Compound	Symmetry	System	Theory	Remark	Result	lab value
tetragonal CdZn4S5	I-4m2, no. 119	-	Stillinger-Weber (force field)	-	lowest q = 0 optical phonon frequency ν_opt (minus sign if imaginary) 56.06 cm-1	-
MgSnO2	P4mm	at 2 GPa	PBE+D3(BJ)	-	CBM effective mass 0.46 m_0	-
cubic K2CuGaCl6	Fm-3m, no. 225	-	DFT (PBEsol)	-	ρ_calc 3.094 g/cm³; nearest-neighbor distance averaged over all atoms 2.610 Å; lattice parameter along the a axis 9.693 Å; average distance from the Cu site to its 6 nearest neighbors 2.446 Å	-
FePdCo2	P4/mmm	-	PET-OMat-S (machine-learned potential)	-	bulk modulus K 169 GPa	-
tetragonal Pb4SnSe5	I4/mmm, no. 139	-0.8% uniaxial strain along [001]	DFT (PBE)	-	average lateral strain 0.075 %	-
rhombohedral BaAl2TiO6	R32, no. 155	-	DFT (r2SCAN)	-	calculated band-gap energy 1.8 eV	-
MgPd3	Cmmm	-	DFT (PBE)	-	lattice parameter along the a axis 5.740 Å; unit cell dimension b 7.379 Å; cell length c 2.948 Å; ρ_calc 9.139 g/cm³; nearest-neighbor distance averaged over all atoms 2.763 Å; minimum first-shell distance around Mg 2.763 Å	-
tetragonal MnCoNi6	P4/mmm, no. 123	+1.6% biaxial strain in the (001) plane	DFT (r2SCAN)	-	net spin moment 1.2 μB/atom	-
4H-Ge	P63/mmc	+1.2% biaxial strain in the (0001) plane	DFT (PBE)	-	lowest q = 0 optical phonon frequency ν_opt (minus sign if imaginary) 46.33 cm-1	-
Fe5Co2Pd2Pt	Amm2	-	EAM (force field)	doubtful: it relaxed to a cell whose proportions differ from the given one's by over 8%	lowest q = 0 optical phonon frequency ν_opt (minus sign if imaginary) 39.66 cm-1	-
trigonal WReSe2Te2	P3m1, no. 156	-	r2SCAN+D3(BJ)	-	heat of formation -0.1 eV/atom	-
FeAlF5	Immm	+2.25% uniaxial strain along [010]	DFT (PBEsol)	-	net spin moment 0.6 μB/atom	-
rhombohedral InGaAl2O6	R3, no. 146	+0.5% biaxial strain in the (0001) plane	DFT (PBE)	-	lattice parameter along the a axis 5.095 Å; cell length c 13.45 Å; ρ_calc 5.512 g/cm³; nearest-neighbor distance averaged over all atoms 1.932 Å; minimum first-shell distance around Al 1.893 Å; longest Al–neighbour distance in the first coordination sphere 2.017 Å	-
Au	-	-	rev-vdW-DF2	-	D(E) averaged from about 0.2 eV below to about 0.2 eV above EF 0.288 states/eV per atom; mean magnitude of the group velocity on the Fermi surface 13.30 10⁵ m/s; GH 20.98 GPa; polycrystalline Young's modulus (Hill) 60.27 GPa; elastic stiffness c11 172.7 GPa; elastic stiffness c12 149.7 GPa	shear modulus = 28.5 GPa (polycrystal, hard-drawn), Young's modulus = 78 GPa (isotropic), C11 = 186 GPa (fcc), C12 = 162 GPa (cubic, 298 K)
CuAu-ordered GaAlAs2	-	-1.5% biaxial strain in the (001) plane	DFT (PBE)	-	harmonic mean of the directional hole effective masses 0.142 m_0; strain energy 3.749 meV atom⁻¹; direction-averaged in-plane stress σip (positive for tension) -1.689 GPa	-
trigonal ScCuS2	P3m1, no. 156	-0.8% uniaxial strain along [0001]	GW (G0W0 from LDA)	-	calculated direct band gap 2.637 eV	unstrained ScCuS2 (P3m1): smallest direct gap = 2.3 eV (optical absorption)
monoclinic PdPt3Ge2Si2	Pm, no. 6	+2.4% biaxial strain in the (001) plane	DFT-LDA	-	D(E) averaged from about 0.2 eV below to about 0.2 eV above EF 0.261 states/eV per atom	-
trigonal MgZn5O6	P-3m1, no. 164	-3% uniaxial strain along [11-20]	WC	-	CBM effective mass 0.23 m_0	-
rhombohedral Zr3CN	R3c, no. 161	+2% biaxial strain in the (10-10) plane	DFT (PBE)	-	volume per atom 15 Å^3/atom	-
IrCo3Si4	R3	+1% uniaxial strain along [0001]	DFT (PBE)	-	volume per atom 12 Å^3/atom	-
hexagonal Ca2Sc2CAs2	P-6m2, no. 187	-	DFT (PBEsol)	-	heat of formation -0.6 eV/atom	-
ZnGeN2	P-6m2	on the lattice of ZnSiN2	PBE+D3(BJ)	-	nearest-neighbor distance averaged over all atoms 1.813 Å; average distance from the Ge site to its 3 nearest neighbors 1.813 Å	-
cubic AgGaC	F-43m, no. 216	-	BLYP	-	volume per atom 15 Å^3/atom	-
monoclinic WMo3N4	P2/m, no. 10	+3% uniaxial strain along [010]	DFT-LDA	-	D(E) averaged from about 0.2 eV below to about 0.2 eV above EF 0.444 states/eV per atom	-